Calculations on ordered Ti$_{2}$BiSb$_{2.5}$As$_{0.5}$ (Amm2) (biaxial ε$_{∥}$ = -2.4%, (010) plane) with DFT (LDA) yield a volume of 20.1 Å³/atom. Calculations on SiO2 (C2221) with BKS (force field) yield a volume of 14.8 Å³/atom. When it is measured, the volume is 15.08 Å³/atom (diffraction). Calculations on MgZnSSe (P-4m2) (+2% biaxial strain in the (001) plane) with DFT (r2SCAN) yield a volume of 23.0 Å³/atom. With DFT (PBEsol), we obtain for KNa2VO4 (I-42m) (at 7.5 GPa) a volume of 13.1 Å³/atom. Calculations on Ru$_{3}$Ga intermetallic (I4/mmm) with DFT (PBEsol) yield a volume of 13.5 Å³/atom. Calculations on WSi$_{5}$C$_{6}$ (P3m1) with r2SCAN+SOC yield a volume of 10.8 Å³/atom. With PBEsol+D3(BJ), we obtain for potassium indium silicide (KInSi) (P$\bar{6}$m2) a volume of 29.0 Å³/atom. Calculations on Ba3HfSn2O9 (P-3m1) with DFT (PBEsol) yield a volume of 14.1 Å³/atom. With PET-OMat-S (machine-learned potential), we obtain for ordered TiPtCuIn$_{0.5}$Al$_{0.5}$ (P$\bar{4}$m2) a volume of 15.4 Å³/atom. With HISS, we obtain for magnesium indium niobium oxide (Mg$_{2}$InNbO$_{6}$) (R3) a volume of 11.0 Å³/atom. Calculations on N (P$\bar{1}$) with BEEF-vdW yield a volume of 21.5 Å³/atom. Calculations on ordered Ga$_{0.75}$Al$_{0.25}$P$_{0.5}$Sb$_{0.5}$ (P3m1) (under uniaxial strain of -2% in the [11$\bar{2}$0] direction) with DFT (PBEsol) yield a volume of 24.0 Å³/atom. Calculations on lead silicide (PbSi$_{3}$) (P$\bar{6}$m2) with DFT (r2SCAN) yield a volume of 24.4 Å³/atom. With PET-OMat-S (machine-learned potential), we obtain for aluminum niobium oxide (AlNbO$_{4}$) (F$\bar{4}$3m) a volume of 24.4 Å³/atom. With DFT (r2SCAN), we obtain for yttrium scandium indium nitride (YScIn$_{2}$N$_{4}$) (C2/m) (biaxial ε$_{∥}$ = +2.4%, (001) plane) a volume of 13.2 Å³/atom. With DFT (PBEsol), we obtain for Nb$_{3}$W$_{5}$ intermetallic (C2) a volume of 16.3 Å³/atom. With DFT (r2SCAN), we obtain for tetragonal Sc-Cu-Ru-Rh compound Sc8CuRuRh2 (I4/mmm) a volume of 19.9 Å³/atom. Calculations on ordered Ga$_{0.2}$Al$_{0.8}$N (I4/m) (under uniaxial strain of +0.5% in the [001] direction) with PET-OMAD-S (machine-learned potential) yield a volume of 8.5 Å³/atom. With DFT (PBEsol), we obtain for tetragonal SiS$_{2}$ (under uniaxial strain of +0.5% in the [100] direction) a volume of 21.8 Å³/atom. Experiment gives unstrained SiS2 (I-42d) a volume of 21.34 Å³/atom (diffraction). Calculations on rubidium niobium chloride (Rb$_{2}$NbCl$_{6}$) (Fm$\bar{3}$m) with DFT (r2SCAN) yield a volume of 28.4 Å³/atom. Calculations on zirconium molybdenum nitride (ZrMoN) (P4/nmm) with PET-MAD-S 1.6 (machine-learned potential) yield a volume of 13.5 Å³/atom. With DFT (PBEsol), we obtain for silver cadmium zirconium sulfide (Ag$_{2}$CdZrS$_{4}$) (I$\bar{4}$2m) (biaxial ε$_{∥}$ = -0.5%, (100) plane) a volume of 23.6 Å³/atom. With DFT (r2SCAN), we obtain for K$_{3}$Br$_{2}$ClF$_{6}$ (C2/m) a volume of 22.1 Å³/atom. Calculations on LaAgIn$_{5}$ intermetallic (P4/mmm) with DFT (r2SCAN) yield a volume of 25.9 Å³/atom.